We ran HISS on the (100) face of orthorhombic Au2 Se4 Si1 Sr1 in #23 (13.1 Å film) and found that its EA is 3.41 eV.
We ran PBEsol on tetragonal Ir1 O4 Ti1 in #109 and found that its cell volume per atom is 10.5 A^3/atom.
We ran GAM on a neutral O vacancy (6-fold site) in Ca6MoO8 in Fm-3m (30-atom cell, from the pure elements) (remark: doubtful: it includes the strain energy of another functional's geometry) and found that its E_form is 6.39 eV.
We ran PET-OMAD-S (machine-learned potential) on a tantalum-for-tungsten substitution (Ta_W) (site 2 of 3) in trigonal Cr1 Mo1 N5 W3 in #156 (1 in 12) and found that its energy of substitution is -2.25 eV.
When a neutral tungsten-site vacancy (V_W) in orthorhombic Mo2 Ru5 W1 in #42 (32-atom cell) is calculated with r²SCAN, the density of states N(E) averaged over approximately E_F ± 0.4 eV is 0.891 states/eV per atom.
We ran PBEsol on tetragonal Co1 Fe1 Ga1 in #107 and found that its lattice constant a is 2.840 Å and its c lattice constant is 8.579 Å.
We ran r²SCAN on a (110) film of PtAg3Zn4 (about 8 Å thick, with Cu for the outermost Ag) and found that its work function is 4.53 eV.
When a ruthenium-for-germanium substitution (Ru_Ge) in trigonal Bi4 Ge1 Te7 in #164 (1 in 4) is calculated with GW (G0W0@r2SCAN), the calculated widest band gap in the vicinity of the Fermi level is 0.496 eV and the calculated HOMO-LUMO energy gap ΔE_HL is 0.496 eV. Experimentally, undoped Bi4 Ge1 Te7 (layered, alternating Bi2Te3 quintuple and GeBi2Te4 septuple layers, PbBi4Te7 type, P-3m1) has a band gap of 0.17 eV (single crystal, 23 K, ARPES).
When C substituting for P (site 2 of 2) in GaAl6P4As3 in Imm2 (1 in 8) is calculated with SevenNet-0 (machine-learned potential), the energy of substitution is 2.24 eV.
We ran LDA on tetragonal Mg1 Ni1 Sc1 in #123 and found that its density of states N(E) averaged over approximately E_F ± 0.2 eV is 0.710 states/eV per atom.
When Ge substituting for Ti in NiAs-type TiSe in P63/mmc (1 in 18) is calculated with r²SCAN, the energy of substitution is 3.51 eV.
We ran PBEsol on the (100) face of tetragonal Au3 Ni4 in #139 (6.9 Å film) and found that its total magnetic moment per atom is 0.36 μ_B/atom.
When a selenium-for-bromine substitution (Se_Br) in tetragonal lithium bromide in #136 (1 in 16) is calculated with PET-OMat-S (machine-learned potential), the energy of substitution is 2.66 eV.
We ran HSE06 on the (101) face of tetragonal Ir1 Ni4 Sc5 in #123 (9.2 Å film) and found that its calculated energy gap is 0.00 eV.
We ran PBEsol on orthorhombic copper zinc germanium sulfide in #42 and found that its cell volume per atom is 18.3 A^3/atom.
When Pd substituting for Ta in Ta2O5 in Cmmm (1 in 8) is calculated with r²SCAN, the energy of substitution is 11.79 eV.
When the (010) face of monoclinic Ba3 Bi4 In2 in #12 (4.9 Å film) is calculated with r²SCAN, the average nearest-neighbor distance ⟨d_NN⟩ is 3.149 Å, the film thickness measured between the outermost atomic centers is 3.084 Å and the minimum distance between any two atoms is 2.986 Å.
When a neutral selenium-on-tellurium antisite defect (Se_Te) (site 1 of 3) in triclinic Ga8 S4 Se1 Te3 in #1 (32-atom cell) is calculated with GW (G0W0@PBEsol), the calculated widest band gap in the vicinity of the Fermi level is 1.775 eV and the calculated HOMO-LUMO energy gap ΔE_HL is 1.775 eV.
We ran TASK on Si substituting for As (next to 3 Al and 1 B) in AlB2As3 in P3m1 (1 in 27) (remark: doubtful) and found that its total magnetization of the cell is 0.346 Bohr magnetons and its maximum spin magnetic moment on a single atom is 0.043 Bohr magnetons.
We ran rev-vdW-DF2 on a germanium-for-antimony substitution (Ge_Sb) (site 2 of 5) in triclinic Bi1 S2 Sb5 Te7 in #1 (1 in 10) and found that its energy of substitution is 0.19 eV.
We ran BEEF-vdW on tetragonal In3 N1 Sb2 in #119 and found that its density of states N(E) averaged over approximately E_F ± 0.4 eV is 0.268 states/eV per atom.
We ran BEEF-vdW on tetragonal Co2 Ir1 Mo1 in #123 and found that its density of states N(E) averaged over approximately E_F ± 0.4 eV is 0.975 states/eV per atom, its spin polarization near E_F is 2.62 % and its maximum spin magnetic moment on a single atom is 0.462 Bohr magnetons.
When Mg2BeCdS4 in R3m is calculated with SOGGA, the calculated widest band gap in the vicinity of the Fermi level is 2.050 eV and the calculated HOMO-LUMO energy gap ΔE_HL is 2.050 eV.
When the (110) face of cubic Co2 Mg1 Nb1 in #225 (8.4 Å film) is calculated with HISS, the density of states N(E) averaged over approximately E_F ± 0.2 eV is 0.386 states/eV per atom, the spin polarization near E_F is 14.36 % and the maximum spin magnetic moment on a single atom is 1.750 Bohr magnetons.